Simulation summary

According to MS2, scheelite zirconium germanate has a calculated band gap of 4.3 eV. At the r2SCAN+rVV10 level, BeCdSSe (space group P3m1, trigonal) shows a cell volume per atom of 21 Å³/atom. At the TPSS level, Sr3AsSb (space group Pmmn) (remark: doubtful: it includes the strain energy of another functional's geometry) shows an E_f of -1.2 eV per atom. At the DFT-PBEsol level, AlBN2 (space group P-4m2) (at 2.5 GPa) shows a cell volume per atom of 8 Å³/atom. According to DFT-r2SCAN, CsAgOsO4 (space group I-4) (on the lattice of CsNaOsO4) (remark: doubtful: two programs disagree under PBEsol) has a calculated band gap of 1.0 eV. According to DFT (LDA), CaMg2Bi2 (space group P-3m1) has a cell volume per atom of 29 Å³/atom. In the lab, CaMg2Bi2 (P-3m1) shows a volume of 29.57 Å³/atom (173 K, diffraction). At the mBEEF level, PbTi2SnO6 (space group Amm2) shows an E_f of -2.5 eV per atom. According to DFT-r2SCAN, RhBa2 (space group P6_3mc, hexagonal) has an E_f of -0.2 eV per atom.